Simulation summary

At the PBE level, aluminate sodalite Cd4Al6O12S (-2% uniaxial strain along [111]) shows a lattice constant a of 8.923 Å, a density of 3.908 g/cm³, a mean distance to the nearest neighbour of 1.882 Å, a shortest distance from O to its first shell of neighbours of 1.765 Å, a longest distance from O to its first shell of neighbours of 1.773 Å and a mean transverse strain of 0.651 %. Measurements on unstrained Cd4Al6O12S (I-43m) find a = 8.82 Å (powder).